First-principles data

r2SCAN predicts that InBN₂ (P4̄m2) has an orientationally averaged effective hole mass (harmonic average) of 0.351 m_0.
r2SCAN predicts that Ti₂CS MAX phase (biaxially strained by -1% in the (0001) plane) has an atomic volume of 12.3 Å^3/atom. In the lab, unstrained Ti2CS (P63/mmc) shows a volume of 12.49 Å³/atom (diffraction).
MACE-MPA-0 (machine-learned potential) predicts that CaF2-type AuGa₂ (fixed PtGa₂ cell) has a modulus of rigidity (Hill average) of 12.80 GPa, a polycrystalline Young's modulus (Hill) of 37.15 GPa, an elastic modulus C11 of 134.1 GPa, an elastic modulus C12 of 121.6 GPa, an elastic modulus C44 of 20.58 GPa and a ν (Hill average) of 0.451.
PBEsol predicts that W₂Al₃ (I4/mmm) has a bulk modulus B0 of 164 GPa.